Calculated properties

At the optB88-vdW level, a (100)-oriented surface of VTi₃CN [Imm2] (6.1 Å thick film) shows a DOS near E_F (about ±0.2 eV) of 0.822 states/eV per atom.

At the r2SCAN meta-GGA level, ThTiB4 [Cmmm] shows a DOS near E_F (about ±0.4 eV) of 0.293 states/eV per atom.

According to r2SCAN meta-GGA, a (101̄0)-oriented surface of ReTiSi [P6̄2m] (7.9 Å thick film) has a vacuum work function of 4.57 eV.

According to r2SCAN meta-GGA, Hf₃SiO₈ [Immm] has a formation energy from the elements of -3.42 eV per atom.

At the SevenNet-l3i5 (machine-learned potential) level, a (010)-oriented surface of titanium monosilicide [Cmmm] (12.7 Å thick film) shows a surface energy σ of 1.22 J/m².

According to r²SCAN+D4, a slab model of the (110) surface of indium arsenide (roughly 9 angstroms thick) has an electron affinity (EA) of 3.95 eV.

According to r2SCAN meta-GGA, a substitutional Si impurity at the B site (site 1 of 4) in B₁₂AsP [R3m] (substitution level 1/48) has an energy of substitution of 4.14 eV.

According to SevenNet-l3i5 (machine-learned potential), a neutral interstitial B atom in manganese sulfide [R3̄m] (28-atom cell, Mn-rich growth conditions) has an E_f of 2.02 eV.

According to DFT (PBE), AlInCdO₄ [R3m] (remark: without LO-TO splitting) has an ω_max(Γ) of 649 1/cm.

At the DFT (PBEsol) level, the (110) surface of Sc3In2N5 [I4/mmm] (4.5 Å film) shows an average nearest-neighbor distance of 2.170 Å, a separation of the film's two opposite outermost atomic planes of 2.389 Å and a shortest interatomic distance of 2.096 Å.

At the DFT (PBE) level, a (010)-oriented surface of Ge₅Si [Imm2] (6.1-Å-thick slab passivated with hydrogen) shows an IP of 4.76 eV.

According to r²SCAN+D3(BJ), CsNaSe [F-43m] has a cell volume per atom of 39.6 Å³ per atom. Measurements on CsNaSe (P4/nmm) find a volume of 33.56 Å³/atom (diffraction).